According to DFT-r2SCAN, Ce3Si2B12 [Cmmm] has a volume of 11.8 Å3/atom.

In experiments on NaGe3P3 (Pmc21), the volume is 22.51 Å³/atom (93 K, diffraction). At the DFT-PBE level, orthorhombic NaGe3P3 [Pmc2_1, no. 26] shows a volume of 23.5 Å3/atom.

At the r²SCAN+rVV10 level, orthorhombic FePS4 [I222, no. 23] shows a volume of 23.9 Å3/atom.

At the r²SCAN+D4 level, tetragonal yttrium titanium silicide YTiSi [P4/nmm, no. 129] shows a volume of 20.5 Å3/atom.